First-principles data

Q: What does DFT-PBEsol give for As1 Ba3 H3 Mg3 N2 [R3] (remark: without LO-TO splitting)?
A: The top optical phonon is 1155 cm-1.

As measured, BeO (hexagonal, P63mc) has a formation enthalpy of -610.9 kJ/mol, or -3.166 eV/atom (293 K).
Task: estimate the DFT-r2SCAN result for zinc-blende BeO.
Answer: energy of formation -3.01 eV/atom

Task: estimate the DFT-r2SCAN result for Fe2 In1 Mo1 N1 [P4/mmm].
Answer: density of states within about 0.2 eV of the Fermi level 0.514 states/eV per atom, spin polarisation near the Fermi level -84.69 % and largest spin moment on one atom 2.318 μB

Task: estimate the DFT-PBEsol result for ordered AlTe0.5S0.5 [R3m].
Answer: volume 20.8 Å³/atom

Task: estimate the DFT-HSE06 result for Al1 Mg1 Pt2 [I4/mmm] (on the lattice of MgPt2In).
Answer: calculated band gap 0.00 eV

Task: estimate the rev-vdW-DF2 result for ordered FrKBr0.5Cl1.5 [Pm] (remark: doubtful: it includes the strain energy of another functional's geometry).
Answer: energy of mixing from FrKCl2 and FrKBr2 in the R-3m structure 3.415 meV/atom

Q: What does r2SCAN+D3(BJ) give for Ag1 I5 Li4 [R3m]?
A: The mean electron mass is 0.38 m_e.

Task: estimate the DFT-r2SCAN result for Ag2 I4 In1 Na1 [P2/m].
Answer: mean distance from the Ag site to its 6 nearest neighbours 3.097 Å

Q: What does rev-vdW-DF2 give for Br6 Cs1 Ir1 K1 Rb1 [F-43m]?
A: The hole mass (harmonic mean over directions) is 2.465 m_e, the shear modulus (Hill average) is 9.15 GPa, the Young's modulus (Hill average) is 23.72 GPa, the highest zone-centre vibration of the computed cell is 224.4 cm⁻¹ and the Poisson's ratio (Hill average) is 0.296.

Q: What does HISS give for C1 Hf4 N3 [P-3m1]?
A: The density of states within about 0.2 eV of the Fermi level is 0.174 states/eV per atom.

As measured, Ir1 Ta1 (Pmma) has a volume of 15.47 Å³/atom (diffraction).
Task: estimate the rSCAN result for Ir1 Ta1 [Cmcm].
Answer: volume 16.5 Å³/atom

Q: What does DFT-HSE06 give for NaBHfO4 [I-4]?
A: The lowest optical phonon at the zone centre (negative if imaginary) is 129.1 cm⁻¹.